Calculated properties

TiRhCu2 (I4/mmm) by PET-OMAD-S (machine-learned potential) → cell volume per atom 13 Å3/atom
TiW (I4/mmm, #139) by PBEsol → cell volume per atom 16 Å3/atom
Cu2CdSiSe3Te (Cm) by r2SCAN → cell volume per atom 24 Å3/atom
BaYAu2 (P4/mmm) by r2SCAN → cell volume per atom 27 Å3/atom
InN₄Sc₃ (I4/mmm, #139), at 3 GPa by SevenNet-l3i5 (machine-learned potential) → cell volume per atom 12 Å3/atom
MnTe (Cmc2₁, #36), -1.2% equibiaxial strain in (100) by PBEsol → cell volume per atom 29 Å3/atom; vs measured: unstrained MnTe (P63/mmc): volume = 26.62 Å³/atom (diffraction)
LaYCu2O4 (P-3m1) by HSE06 → cell volume per atom 17 Å3/atom
BaO₂Zn (Cmcm, #63), at 8 GPa by PBEsol → cell volume per atom 14 Å3/atom; vs measured: BaO2Zn (P3121) at ambient pressure: volume = 16.84 Å³/atom (diffraction)
CsF₂H₄Na₅ (Cmmm, #65) by r2SCAN → cell volume per atom 17 Å3/atom
Ga₃Ge₂O₁₄SbSr₃ (P321, #150), -1.5% equibiaxial strain in (0001) by SevenNet-l3i5 (machine-learned potential) → cell volume per atom 14 Å3/atom
C (Fd-3m), +1.2% biaxial strain in the (110) plane by r2SCAN → cell volume per atom 6 Å3/atom; vs measured: unstrained C (Fd-3m): volume = 5.67 Å³/atom (diffraction)
AuLa₅S₈ (I-4, #82) by PET-OMat-S+D3(BJ) (machine-learned potential) → cell volume per atom 23 Å3/atom
BiSb3S6 (Cm) by LDA → cell volume per atom 24 Å3/atom
Ga₄S₃Te (P3m1, #156), -2.25% equibiaxial strain in (0001) by HSE06+D3(BJ) → cell volume per atom 22 Å3/atom
Ag₂CuMo₂ (I4mm, #107) by HSE06 → cell volume per atom 15 Å3/atom
TlGa3O4Cl4 (Fmm2) by r²SCAN+D4 → cell volume per atom 17 Å3/atom